Simulation summary

| Formula | Space group | Case | Functional | V/N [A^3/atom] | measured |
|---|---|---|---|---|---|
| tin aluminum indium nitride Sn4AlInN2 | No. 187 | - | GGA-PBEsol | 19.3 | - |
| Fe-Pt-Pd compound Fe2Pt3Pd3 | No. 115 | - | PET-OMat-S (machine-learned potential) | 14.8 | - |
| potassium yttrium oxide KYO2 | No. 166 | - | GGA-PBEsol | 15.7 | - |
| GeSi2O6 | No. 21 | -2.4% biaxial strain in the (001) plane | GGA-PBE | 14.5 | - |
| lanthanum yttrium oxide La5YO9 | No. 156 | - | AM05 | 15.7 | - |
| SiP2O7 | No. 176 | - | LDA | 11.2 | SiP2O7 (P21/c): volume 11.01 Å³/atom (diffraction) |
| Al3NPAs | No. 156 | - | MACE-MPA-0 (machine-learned potential) | 17.7 | - |
| ScIn2YN4 | P3m1 | +1.5% biaxial strain in the (11-20) plane | GGA-PBEsol | 15.7 | - |
| Zr3Mo2AlN6 | P3m1 | - | PET-OMAD-S (machine-learned potential) | 10.7 | - |
| Ta-Rh-Co compound TaRhCo2 | No. 123 | +1.5% biaxial strain in the (100) plane | PET-OMat-S (machine-learned potential) | 13.2 | - |
| barium tin sulfide Ba3SnS4 | No. 221 | - | GGA-PBEsol | 30.2 | - |
| KO4Cl | No. 216 | at 4.5 GPa | PET-OMat-S (machine-learned potential) | 15.6 | KO4Cl (F-43m) at ambient pressure: volume 17.37 Å³/atom (diffraction) |
| thulium chromium carbide Tm3Cr11C4 | No. 65 | - | GGA-PBE | 12.4 | - |
| TiO2-II | - | -0.8% uniaxial strain along [001] | GFN1-xTB (tight binding) | 9.1 | unstrained TiO2 (P42/mnm): volume 10.39 Å³/atom (300 K, diffraction) |
| ZrHfCSe | No. 160 | +1.2% biaxial strain in the (0001) plane | WC | 16.4 | - |
| cadmium telluride CdTe | - | - | PET-OMAD-S (machine-learned potential) | 34.3 | volume 34.01 Å³/atom (diffraction) |